DFT results

SnAg<sub>2</sub>F<sub>6</sub> (space group P-31m)
functional: r2SCAN+rVV10
remark: or more
closest approach in energy of the next band to the lowest conduction band in the vicinity of the CBM: 5.00 eV
vertical energy gap from the conduction band edge to the next band up: 5.00 eV

(110) Ni<sub>9</sub>Bi<sub>2</sub>S<sub>8</sub> surface (space group P4/mmm)
functional: r2SCAN meta-GGA
r2SCAN E<sub>ads</sub>(H<sub>2</sub>, molecular): -0.06 eV

NaMg2Zr2N (space group P-3m1)
functional: r2SCAN meta-GGA
V/N: 21 A^3/atom

GaZr<sub>2</sub>N (space group P6<sub>3</sub>/mmc)
functional: r2SCAN+rVV10
density: 6.91 g cm⁻³
atomization energy per atom: 6.26 eV atom⁻¹
total density of states (TDOS) at E<sub>F</sub>: 0.304 per eV per atom

Ti2AgC (space group Cmcm)
functional: r2SCAN meta-GGA
formation energy from the elements: -0.5 eV atom⁻¹

Cu<sub>2</sub>SrSiS<sub>4</sub> (space group I-42m)
functional: r2SCAN meta-GGA
G-modulus: 23 GPa
Young's modulus of elasticity: 62 GPa

BaCaSi (space group P63mc)
functional: r2SCAN+rVV10
bulk modulus: 30 GPa

CoAg6Al2 (space group I4/mmm)
functional: r2SCAN meta-GGA
remark: the magnetic order is undecided
maximum on-site magnetic moment: 0.84 Bohr magnetons
magnetization: 0.06 T
absolute value of the spin polarization at E<sub>F</sub>: 4 %
energetic preference for ferromagnetism over the lowest-lying alternative ordering: -1 meV per magnetic atom

Hf<sub>2</sub>ScYSrN<sub>5</sub> (space group P6<sub>3</sub>mc)
functional: r2SCAN meta-GGA
theoretical band gap: 0.0 eV

(101) Sn<sub>2</sub>KI<sub>4</sub>Br surface (space group I4/mcm)
functional: r2SCAN meta-GGA
surface energy per unit area: 0.1 J m⁻²

LiNi4Ga3Rh4O16 (space group P-4m2)
functional: r2SCAN meta-GGA
V/N: 10 A^3/atom

Re<sub>4</sub>V<sub>3</sub>N<sub>6</sub> (space group P-6m2)
functional: r2SCAN meta-GGA
total magnetic moment per atom: 0.0 μ_B/atom

Zr8B6N4Te (space group P-6m2)
functional: r2SCAN meta-GGA
G-modulus: 169 GPa
Young's modulus of elasticity: 404 GPa

Ti9Mo6N14 (space group P63/mcm)
functional: r2SCAN meta-GGA
V/N: 10 A^3/atom

TaZnMgN<sub>3</sub> (space group Cc)
functional: HSE06 hybrid DFT
formation energy from the elements: -0.8 eV atom⁻¹

mercury(II) tungstate (space group C2/c)
functional: r2SCAN+rVV10
V/N: 13 A^3/atom
measured: volume 13.47 Å³/atom (295 K, diffraction)